CsCl-type LiHg by PBE+D3 -> compression modulus 34 GPa
h-BN, +2.4% biaxial strain parallel to (0001), zero out-of-plane strain by rev-vdW-DF2 -> calculated band-gap energy 3.3 eV; vs observed: unstrained BN (hexagonal, P63/mmc): band gap 6.4 eV (approximate)
GaAlPSb [Pmm2, no. 25], [010]–[001] shear strain: +4.5% by GLLB-SC -> calculated smallest valence-to-conduction band gap at the same k-point 0.779 eV
PbGeTi₂O₆ [P4/mmm, no. 123] by DFT (PBEsol) -> volume 12 Å3/atom
TiPtSe₂Te₂ [P3̄m1, no. 164], at 2 GPa by rev-vdW-DF2 -> dilatation ΔV/V -3.879 %
ScVSe₂Te₂ [P6̄m2, no. 187] by LAK -> calculated band-gap energy 0.0 eV
SnO [Pmn21], +1.8% shear strain between [001] and [100] by PBE+D3(BJ) -> E_strained − E_unstrained 0.447 meV per atom, shear stress τ 0.428 GPa
GaP [P6₃/mmc, no. 194] by DFT-LDA -> calculated smallest valence-to-conduction band gap at the same k-point 0.663 eV; vs observed: GaP (F-43m): smallest direct gap 2.77 eV (298 K, spectroscopic ellipsometry)
Sr₂TiNbO₆ [P4/mmm, no. 123], biaxially strained by -3% in the (001) plane by DFT (PBE) -> lattice parameter a 3.884 Å, cell length c 8.158 Å, mass density 5.558 g/cm³, average nearest-neighbor distance 2.115 Å, smallest first-neighbour distance of strontium 2.720 Å, first-shell Sr bond distance (max.) 2.915 Å
Cu₃TaSe₃S [R3m, no. 160], biaxially strained by +1.5% in the (112̄0) plane by DFT (PBEsol) (remark: doubtful) -> εzz (z normal to the (112̄0) plane) -0.924 %
Al2AsSb [P3m1], +1% biaxial strain in the (0001) plane by DFT (PBEsol) -> volume 26 Å3/atom
InGa₃Te₄ [P3m1, no. 156], -1% [11̄00] uniaxial strain by PBE0@PBE -> calculated band-gap energy 1.3 eV
LuGaAl₂O₆ [R3, no. 146] by WC -> calculated smallest valence-to-conduction band gap at the same k-point 3.594 eV
stishovite (SiO₂) by PET-MAD-S 1.6 (machine-learned potential) -> Hill-averaged shear modulus GH 221.6 GPa, isotropic Young's modulus in the Voigt–Reuss–Hill (VRH) scheme 529.5 GPa, C11 425.6 GPa, C12 176.7 GPa, C13 186.8 GPa, C33 723.1 GPa; vs observed: shear modulus 220 GPa (stishovite, 298 K, Voigt-Reuss-Hill average), Young's modulus 536.16 GPa (stishovite, 298 K, isotropic aggregate average from single-crystal elastic constants), C11 453 GPa (stishovite (rutile structure), 298 K), C12 199 GPa (single crystal, Brillouin scattering), C13 203 GPa (stishovite (rutile structure), 298 K), C33 762 GPa (single crystal, Brillouin scattering)
CdAs2 [I4122], -1% biaxial strain in the (001) plane by PBEsol+D3(BJ) -> E_strained − E_unstrained 0.974 meV per atom, mean biaxial stress (tension positive) -0.624 GPa
TaW₂Cr₂ [I4/mmm, no. 139] by MACE-MPA-0 (machine-learned potential) -> softest optical mode frequency at q = 0 (negative if unstable) 89.65 1/cm
Cd₅SeTe₄ [Imm2, no. 44] by PET-OMat-S (machine-learned potential) (remark: without LO-TO splitting) -> highest Γ-point phonon frequency 167 1/cm
Pb₂SnTiO₆ [P2₁/c, no. 14], +3% biaxial strain parallel to (001), zero out-of-plane strain by DFT (PBEsol) -> mean biaxial stress (tension positive) 10.36 GPa
Ba₂SnTe₄ [I4/mmm, no. 139], keeping the Ba₂TiTe₄ lattice by DFT (PBEsol) -> electronic DOS in a window of about ±0.2 eV centered on the Fermi energy 0.670 states/eV per atom
InAl2BP4 [P3m1] by optB88-vdW -> volume 20 Å3/atom
MoSi7C8 [R3m] by BLYP -> electronic DOS in a window of about ±0.4 eV centered on the Fermi energy 0.142 states/eV per atom
NbW [Pm3̄m, no. 221] by PET-OMAD-S (machine-learned potential) -> volume 17 Å3/atom
Ba₃SrRu₂O₉ [P3̄m1, no. 164] by DFT (PBE) (remark: doubtful) -> magnetization M 0.1 Bohr magnetons per atom
Sn₂HfS₆ [P3̄m1, no. 164], -3% biaxial strain parallel to (0001), zero out-of-plane strain by PBE+D3(BJ) -> direction-averaged hole mass mh (harmonic mean) 0.376 m_0, E_strained − E_unstrained 22.56 meV per atom, mean biaxial stress (tension positive) -5.681 GPa
CoAl5 [P4/mmm] by MACE-MPA-0 (machine-learned potential) -> compression modulus 99 GPa
NbRh [Pmma, no. 51] by SCAN -> electronic DOS in a window of about ±0.2 eV centered on the Fermi energy 0.896 states/eV per atom, average Fermi velocity 4.287 10⁵ m/s
rock-salt YSe by DFT-LDA -> compression modulus 96 GPa; vs observed: bulk modulus 82 GPa
ZrMo2O8, sheet, +2% biaxial strain in its plane by PBE+D2 -> valence band maximum below the vacuum level 8.7 eV
NbReS₂Te₂ [Pmn2₁, no. 31], biaxially strained by -1.2% in the (001) plane by rev-vdW-DF2 -> electronic DOS in a window of about ±0.4 eV centered on the Fermi energy 0.368 states/eV per atom, E_strained − E_unstrained 3.755 meV per atom, mean biaxial stress (tension positive) -2.253 GPa
BaSr₃F₈ [R3̄m, no. 166], biaxially strained by -0.5% in the (0001) plane by DFT (PBEsol) -> volume 17 Å3/atom
alpha-LiH2N [I-4] by r2SCAN+D4 -> calculated band-gap energy 3.9 eV
HfSnO₄ [Cmmm, no. 65], biaxially strained by +1.6% in the (100) plane by GLLB-SC -> direction-averaged hole mass mh (harmonic mean) 2.497 m_0